Ge2Si7C [R3m] by PET-OMat-S (machine-learned potential) (remark: without LO-TO splitting) -> highest phonon wavenumber at q = 0 (without LO–TO splitting) 729 1/cm
Mo2TiSe6 [C2/m] by LDA (remark: doubtful: it includes the strain energy of another functional's geometry) -> formation enthalpy -0.71 eV/atom
Pt5AgSi [P4/mmm] by r2SCAN -> phonon-limited in-plane resistivity ρab at 300 K 12.76 μΩ·cm, ρph(300 K) along c 15.01 μΩ·cm, dimensionless electron–phonon coupling λel-ph 0.434, average distance an electron travels between collisions at 300 K 7.794 nm
Pd2Si [Fm-3m] by HSE06 -> density of states N(E) averaged over approximately EF ± 0.2 eV 0.513 states/eV per atom, Fermi velocity averaged over the Fermi surface 6.469 10⁵ m/s
As4Se5 [P2_1/m], 1.5 GPa by r²SCAN+D3(BJ) -> unit-cell edge length a 7.288 angstrom, lattice parameter b 7.988 angstrom, c-axis lattice parameter 8.146 angstrom, ρ_calc 4.958 g/cm^3, nearest-neighbor distance averaged over all atoms 2.391 angstrom, shortest bond length from As to its first coordination sphere 2.382 angstrom
NbAl5 [Amm2] by PET-OMAD-S (machine-learned potential) -> shear modulus (VRH average) 52.54 GPa, VRH Young's modulus 134.5 GPa, ν_VRH 0.280, aggregate compressional wave velocity VP 6.642 km s⁻¹, vt (polycrystal) 3.673 km s⁻¹, Debye temperature from elastic wave velocities 481.6 K
TiMo [Imma] by PBEsol -> lowest ω_opt(Γ) (< 0 if imaginary) 166.5 1/cm, dimensionless electron–phonon coupling λel-ph 0.725, average distance an electron travels between collisions at 300 K 3.020 nm
In5GaAsPSb4 [Cm] by BEEF-vdW -> atomic volume 33.1 Å³ per atom
HfRhP [P-62m] by r2SCAN (remark: doubtful) -> room-temperature resistivity 212.7 μΩ·cm
MgCd2ZnTe4 [Amm2] by SG4 -> atomic volume 32.3 Å³ per atom
Mn2Co3Al [Cmmm], biaxially strained by +1.5% in the (100) plane by r2SCAN -> atomic volume 11.6 Å³ per atom
Cd5HgS4Se2 [P-3m1] by PBEsol -> formation enthalpy -0.44 eV/atom
Hf3NbSn2 [Amm2] by r2SCAN -> density of states N(E) averaged over approximately EF ± 0.4 eV 0.729 states/eV per atom, highest zone-center phonon frequency of the computed cell 189.7 1/cm, mixing energy relative to Nb2Sn and Hf2Sn in the I4/mmm structure 31.51 meV per atom
Ge3As4 [Fd-3m] by rev-vdW-DF2 -> density of states N(E) averaged over approximately EF ± 0.4 eV 0.602 states/eV per atom
rock-salt YSb [Fm-3m] by LDA -> atomic volume 27.9 Å³ per atom; vs observed: volume = 29.28 Å³/atom (diffraction)
α-Zn2V2O7 [C2/c], biaxially strained by +1% in the (001) plane by HSE06 -> calculated lowest direct band-gap energy E_dir 4.187 eV
Ba3Hf2ZrO9 [P-3m1] by r²SCAN+rVV10 -> atomic volume 14.5 Å³ per atom
Sr2HgO2Cl2 [C2/m] by LAK (remark: doubtful) -> directionally averaged hole effective mass (harmonic mean) 3.258 m0
SrZn2F6 [C2/m], biaxially strained by +2.4% in the (001) plane by r2SCAN -> calculated VBM–CBM gap 5.10 eV
RbBe2BO3F2 [R32] by PET-MAD-S 1.6 (machine-learned potential) -> atomic volume 12.5 Å³ per atom; vs observed: volume = 12.53 Å³/atom (293 K, diffraction)
Na2NiZnO4 [P2/m], under uniaxial strain of -1.2% in the [100] direction by AM05 -> calculated VBM–CBM gap 0.00 eV
SrCaAg2 [P4/mmm] by r2SCAN -> unit-cell edge length a 3.826 angstrom, c-axis lattice parameter 7.469 angstrom, ρ_calc 5.216 g/cm^3, nearest-neighbor distance averaged over all atoms 3.227 angstrom
Sc2LaCu [P4mm] by r2SCAN -> atomic volume 24.3 Å³ per atom
Sc2TeSe3 [P-4m2] by SevenNet-0 (machine-learned potential) -> formation enthalpy -1.21 eV/atom